In the lab, Ba2As (I4/mmm) shows a volume of 38.07 Å³/atom (diffraction). At the r²SCAN-L level, Ba2As (Fm-3m) shows a V/N of 39.9 Å^3/atom.

At the DFT-r2SCAN level, InGa2P3 (Cmc21) (+1.2% biaxial strain in the (100) plane) shows a V/N of 22.3 Å^3/atom.

According to MACE-MPA-0 (machine-learned potential), LaMgNO (P4/mmm) has a V/N of 15.0 Å^3/atom.

At the DFT-PBEsol level, Ca3LaCd4Si4 (C2/m) shows a V/N of 22.7 Å^3/atom.

According to DFT-r2SCAN, Co3BeTa2 (R-3m) has a V/N of 12.0 Å^3/atom.

At the PET-MAD-S 1.6 (machine-learned potential) level, Mg3Te2Cl2 (I213) shows a V/N of 25.1 Å^3/atom.

At the DFT (LDA) level, VCdInBr6 (P312) shows a V/N of 28.8 Å^3/atom.

At the PET-OMAD-S (machine-learned potential) level, In3AsSb2 (P-4m2) shows a V/N of 32.4 Å^3/atom.

At the DFT-PBEsol level, TaMoWC3 (P-6) shows a V/N of 10.6 Å^3/atom.

Experiment gives unstrained ZnO (P63mc) a volume of 11.80 Å³/atom (diffraction). According to mBEEF, B3 zinc(II) oxide (under uniaxial strain of -1.2% in the [001] direction) has a V/N of 12.3 Å^3/atom.

At the PBEsol+D3(BJ) level, HgCd3SeTe3 (P3m1) shows a V/N of 31.4 Å^3/atom.

At the DFT-PBEsol level, Sc3ZnAl2 (P4/mmm) (-1.5% biaxial strain in the (110) plane) shows a V/N of 18.1 Å^3/atom.

At the DFT-PBEsol level, Pb4MgSe2Te3 (R3m) shows a V/N of 39.3 Å^3/atom.

According to DFT-HSE06, Rh3TiSc2 (Cmmm) has a V/N of 15.9 Å^3/atom.

According to MACE-MPA-0 (machine-learned potential), Zn3Pt (P-6m2) has a V/N of 14.9 Å^3/atom.

At the r²SCAN+D3(BJ) level, ScBrCl2 (P1) shows a V/N of 27.4 Å^3/atom.

At the DFT-PBEsol level, Ag2MgGeSe4 (I-4) shows a V/N of 25.2 Å^3/atom.

According to DFT-HSE06, PdRh (P-6m2) (remark: doubtful: a missing or small moment may come from starting with too little spin, or none) has a V/N of 14.3 Å^3/atom.

At the DFT-PBEsol level, Zn8Ni (I4/mmm) shows a V/N of 13.2 Å^3/atom.

According to DFT-r2SCAN, PdAgNi2Ti8 (I4/mmm) has a V/N of 15.5 Å^3/atom.

At the DFT-PBEsol level, PbRh5CoMo (Pmmm) shows a V/N of 14.2 Å^3/atom.

At the DFT (LDA) level, MgSbO3 (R-3) shows a V/N of 12.3 Å^3/atom.

At the DFT (LDA) level, Sc3C2 (P-3m1) shows a V/N of 15.4 Å^3/atom.

At the rVV10 level, CrSe2 (P-3m1) shows a V/N of 20.9 Å^3/atom.

At the r²SCAN+SOC level, WTa4 (R-3m) (under uniaxial strain of -1.5% in the [11-20] direction) shows a V/N of 17.5 Å^3/atom.

According to MACE-MPA-0 (machine-learned potential), YC8 (P6/mmm) has a V/N of 10.5 Å^3/atom.

At the PET-OMat-S (machine-learned potential) level, AlCo2Ti2 (Immm) shows a V/N of 13.8 Å^3/atom.

At the PET-OMat-S (machine-learned potential) level, barium thioaluminate (I422) shows a V/N of 26.4 Å^3/atom.

According to DFT-PBEsol, Ti2AlSb3 (P-4m2) has a V/N of 19.8 Å^3/atom.

According to vdW-DF3-opt2, Al8CdCaO14 (C2) (under uniaxial strain of +0.75% in the [010] direction) has a V/N of 12.5 Å^3/atom.

According to BEEF-vdW, Zn2LaGe2 (P-3m1) has a V/N of 22.9 Å^3/atom.

At the MACE-MPA-0 (machine-learned potential) level, Pb2BeS3 (Immm) shows a V/N of 21.8 Å^3/atom.